First-principles data

[DFT (r2SCAN)] Sc2O3 [P6_3mc], external pressure of 12 GPa: volume = 10.8 A^3/atom; vs observed: Sc2O3 (Ia-3) at ambient pressure: volume = 11.89 Å³/atom (296 K, diffraction)